crystal  space group  case  observed  functional  result
rock-salt RbBr  -  -  density = 3.351 g/cm³ (NaCl structure, 295 K), a = 6.85 Å (rock-salt, 298 K)  PBEsol  density 3.430 g/cm³; mean distance to the nearest neighbour 3.421 Å; lattice constant a 6.842 Å; mean distance from the Br site to its 6 nearest neighbours 3.421 Å
C15 LaIr₂  -  -  a = 7.686 Å (C15 Cu2Mg type)  PBEsol  density 15.60 g/cm³; mean distance to the nearest neighbour 2.856 Å; lattice constant a 7.638 Å; mean distance from the La site to its 16 nearest neighbours 3.202 Å
rock-salt CdTe  -  -  CdTe (F-43m): density = 5.855 g/cm³  PBEsol  density 7.381 g/cm³; mean distance to the nearest neighbour 3.000 Å; lattice constant a 6.000 Å; mean distance from the Cd site to its 6 nearest neighbours 3.000 Å
SrMg2N2  P-3m1  -  a = 3.622, c = 6.359 Å  PBEsol  density 3.836 g/cm³; mean distance to the nearest neighbour 2.270 Å; lattice constant a 3.605 Å; lattice constant c 6.318 Å; mean distance from the Sr site to its 6 nearest neighbours 2.722 Å
fcc La  Fm-3m  -2% biaxial strain in the (001) plane  unstrained La (β, Fm-3m): density = 6.17 g/cm³ (293 K)  PBEsol  density 7.116 g/cm³; mean distance to the nearest neighbour 3.539 Å; shortest distance from La to its first shell of neighbours 3.539 Å; longest distance from La to its first shell of neighbours 3.600 Å; strain normal to the (001) plane 1.330 %
NbVSi  P3m1, trigonal  -  -  r²SCAN  density 5.946 g/cm³; mean distance to the nearest neighbour 2.449 Å; lattice constant a 3.282 Å; lattice constant c 5.149 Å; mean distance from the Si site to its 6 nearest neighbours 2.473 Å
PdAsS  P2₁3, cubic  -  a = 5.951 Å (diffraction)  PBEsol  density 6.812 g/cm³; mean distance to the nearest neighbour 2.356 Å; lattice constant a 5.926 Å; mean distance from the Pd site to its 6 nearest neighbours 2.484 Å
2H-CuScO₂  P6₃/mmc, hexagonal  -  a = 3.218, c = 11.405 Å (250 K, diffraction)  PBEsol  density 4.627 g/cm³; mean distance to the nearest neighbour 1.890 Å; lattice constant a 3.207 Å; lattice constant c 11.32 Å; mean distance from the Sc site to its 6 nearest neighbours 2.111 Å
löllingite-type RuAs₂  -  -  density = 8.25 g/cm³ (anduoite (marcasite type)), a = 5.428, b = 6.183, c = 2.969 Å (diffraction, on the paper's own axes)  PBEsol  density 8.380 g/cm³; mean distance to the nearest neighbour 2.434 Å; lattice constant a 5.431 Å; lattice constant b 6.171 Å; lattice constant c 2.967 Å; mean distance from the Ru site to its 6 nearest neighbours 2.457 Å
RbYS₂  R3̄m, rhombohedral  -  a = 4.044 Å (X-ray diffraction)  PBEsol  density 3.747 g/cm³; mean distance to the nearest neighbour 2.877 Å; lattice constant a 4.018 Å; lattice constant c 22.68 Å; mean distance from the Rb site to its 6 nearest neighbours 3.278 Å
Ta3V  Fm-3m  -  -  PBEsol  density 14.86 g/cm³; mean distance to the nearest neighbour 2.782 Å; lattice constant a 6.426 Å; mean distance from V to its 8 nearest neighbours 2.782 Å; mean distance from Ta to its 8 nearest neighbours 2.782 Å
CaZnSe₂  P3m1, trigonal  -  -  PBEsol  density 3.925 g/cm³; mean distance to the nearest neighbour 2.530 Å; lattice constant a 4.222 Å; lattice constant c 7.220 Å; mean distance from the Ca site to its 4 nearest neighbours 2.755 Å
Al₄P₃N  R3m, rhombohedral  -  -  r²SCAN  density 2.508 g/cm³; mean distance to the nearest neighbour 2.185 Å; lattice constant a 3.682 Å; lattice constant c 36.35 Å; mean distance from the N site to its 4 nearest neighbours 2.109 Å
Mg₂STe  P4̄m2, tetragonal  -  -  PBEsol  density 3.150 g/cm³; mean distance to the nearest neighbour 2.557 Å; lattice constant a 4.293 Å; lattice constant c 5.957 Å; mean distance from the Mg site to its 4 nearest neighbours 2.619 Å
BGaAl2N4  I-4  -  -  PBEsol  density 4.218 g/cm³; mean distance to the nearest neighbour 1.726 Å; lattice constant a 4.233 Å; lattice constant c 8.373 Å; mean distance from the B site to its 4 nearest neighbours 1.617 Å
CaNiBN  P4/nmm  -  density = 4.309 g/cm³ (tetragonal, from X-ray cell), a = 3.532 Å (tetragonal)  PBEsol  density 4.481 g/cm³; mean distance to the nearest neighbour 1.825 Å; lattice constant a 3.481 Å; lattice constant c 7.559 Å; mean distance from the Ca site to its 13 nearest neighbours 2.777 Å
TaMoN₂  P6̄m2, hexagonal  -  -  PBEsol  density 12.31 g/cm³; mean distance to the nearest neighbour 2.191 Å; lattice constant a 2.891 Å; lattice constant c 5.683 Å; mean distance from the Mo site to its 6 nearest neighbours 2.190 Å
NiAl  R3̄m, rhombohedral  -  NiAl (B2, Pm-3m): density = 5.9 g/cm³  PBEsol  density 5.838 g/cm³; mean distance to the nearest neighbour 2.482 Å; lattice constant a 2.699 Å; lattice constant c 11.59 Å; mean distance from the Al site to its 12 nearest neighbours 2.590 Å
In₂GaN₃  I4/mmm, tetragonal  -  -  r²SCAN  density 8.063 g/cm³; mean distance to the nearest neighbour 2.175 Å; lattice constant a 3.222 Å; lattice constant c 13.54 Å; mean distance from the In site to its 6 nearest neighbours 2.290 Å
HfSn3O8  Immm  -  -  PBEsol  density 7.469 g/cm³; mean distance to the nearest neighbour 2.069 Å; lattice constant a 6.428 Å; lattice constant b 6.759 Å; lattice constant c 6.782 Å; mean distance from Sn to its 6 nearest neighbours 2.076 Å
RuWN  P4/nmm, tetragonal  -  -  PBEsol  density 14.58 g/cm³; mean distance to the nearest neighbour 2.294 Å; lattice constant a 2.802 Å; lattice constant c 8.672 Å; mean distance from the Ru site to its first shell of neighbours 2.661 Å
B₃AlP₄  P3m1, trigonal  -  -  PBEsol  density 2.833 g/cm³; mean distance to the nearest neighbour 2.013 Å; lattice constant a 3.304 Å; lattice constant c 11.36 Å; mean distance from the B site to its 4 nearest neighbours 2.002 Å
RbO3I  R3m  -  density = 4.471 g/cm³ (305 K), a = 6.413 Å  PBEsol  density 4.842 g/cm³; mean distance to the nearest neighbour 2.077 Å; lattice constant a 6.300 Å; lattice constant c 7.794 Å; mean distance from the I site to its 3 nearest neighbours 1.835 Å
Sr₄Te₃Se  Pm3̄m, cubic  -  -  PBEsol  density 4.857 g/cm³; mean distance to the nearest neighbour 3.262 Å; lattice constant a 6.524 Å; mean distance from Se to its 6 nearest neighbours 3.262 Å; mean distance from Te to its 6 nearest neighbours 3.262 Å
cubic PbF₂  -  -  density = 7.79 g/cm³ (fluorite, 300 K, X-ray density), a = 5.93 Å (CaF2 type (C1), phase stable above 200 C)  PBEsol  density 7.958 g/cm³; mean distance to the nearest neighbour 2.552 Å; lattice constant a 5.893 Å; mean distance from the Pb site to its 8 nearest neighbours 2.552 Å
Hf3NbB8  P6/mmm  -  -  PBEsol  density 10.35 g/cm³; mean distance to the nearest neighbour 2.022 Å; lattice constant a 6.228 Å; lattice constant c 3.414 Å; mean distance from Hf to its 12 nearest neighbours 2.481 Å; mean distance from Nb to its 12 nearest neighbours 2.473 Å
NaLi2P  Fm-3m  -  -  PBEsol  density 1.887 g/cm³; mean distance to the nearest neighbour 2.687 Å; lattice constant a 6.205 Å; mean distance from the P site to its 8 nearest neighbours 2.687 Å
TiNbC2  P-3m1  -  -  PBEsol  density 6.177 g/cm³; mean distance to the nearest neighbour 2.222 Å; lattice constant a 3.075 Å; lattice constant c 5.410 Å; mean distance from the Ti site to its 6 nearest neighbours 2.213 Å
PbSnSe₂  R3̄m, rhombohedral  -  -  PBEsol  density 7.343 g/cm³; mean distance to the nearest neighbour 2.997 Å; lattice constant a 4.259 Å; lattice constant c 20.89 Å; mean distance from the Se site to its 6 nearest neighbours 3.013 Å
rock-salt ScN  Fm-3m  +1% uniaxial strain along [001]  unstrained ScN (Fm-3m): density = 4.2 g/cm³  r²SCAN  density 4.279 g/cm³; mean distance to the nearest neighbour 2.244 Å; shortest distance from Sc to its first shell of neighbours 2.244 Å; longest distance from Sc to its first shell of neighbours 2.272 Å; mean transverse strain -0.207 %
wurtzite InAs  P63mc  -  a = 4.274 Å (wurtzite); InAs (sphalerite, F-43m): density = 5.71 g/cm³  PBEsol  density 5.580 g/cm³; mean distance to the nearest neighbour 2.635 Å; lattice constant a 4.297 Å; lattice constant c 7.062 Å; mean distance from the As site to its 4 nearest neighbours 2.637 Å
Ta₂CoNi  Pmmm, orthorhombic  -  -  PBEsol  density 14.48 g/cm³; mean distance to the nearest neighbour 2.658 Å; lattice constant a 2.760 Å; lattice constant b 3.633 Å; lattice constant c 5.482 Å; mean distance from the Ta site to its 12 nearest neighbours 2.691 Å